Q: What does DFT-PBEsol give for alpha-AlF3 in No. 167?
A: The V/N is 11.1 Å^3/atom.
As measured, it has a volume of 10.90 Å³/atom (diffraction).

Q: What does PET-MAD-S 1.6 (machine-learned potential) give for CuTe in No. 225?
A: The V/N is 20.5 Å^3/atom.
As measured, CuTe (Pmmn) has a volume of 22.45 Å³/atom (diffraction).

Task: estimate the DFT-PBE result for HfPdSi in Pnma.
Answer: V/N 16.3 Å^3/atom
In the lab, it shows a volume of 16.05 Å³/atom (diffraction).

Q: What does MACE-MPA-0 (machine-learned potential) give for MgSiO3 in No. 12?
A: The V/N is 10.4 Å^3/atom.
As measured, MgSiO3 (Pbca) has a volume of 10.41 Å³/atom (diffraction).

Q: What does DFT-PBEsol give for B1 InN?
A: The V/N is 12.5 Å^3/atom.
When InN (P63mc) is measured, the volume is 15.39 Å³/atom (diffraction).

Task: estimate the PET-MAD-S 1.6 (machine-learned potential) result for MnP-type RhGe.
Answer: V/N 15.3 Å^3/atom
Measurements on it find a volume of 15.01 Å³/atom (diffraction).

Q: What does PET-MAD-S 1.6 (machine-learned potential) give for K2SeS2 in No. 36?
A: The V/N is 28.1 Å^3/atom.

Task: estimate the DFT-PBEsol result for In2GaSb3 in No. 156.
Answer: V/N 32.4 Å^3/atom

Task: estimate the DFT (LDA) result for MnRh in No. 221.
Answer: V/N 12.9 Å^3/atom
Experiment gives it a volume of 14.10 Å³/atom (diffraction).

Q: What does DFT-PBE give for InGaAlP3 in No. 8?
A: The V/N is 22.5 Å^3/atom.

Task: estimate the DFT-PBE result for B2 CsCl.
Answer: V/N 37.1 Å^3/atom
Experimentally, it has a volume of 35.04 Å³/atom (diffraction).

Task: estimate the PBE+D3(BJ) result for TaWS4 in No. 8.
Answer: V/N 17.9 Å^3/atom